Computed values

Nb2Se3 (P6_322, hexagonal) / r2SCAN / atomic volume 21.1 Å3/atom; vs lab value: Nb2Se3 (P21/m): volume 20.02 Å³/atom (diffraction)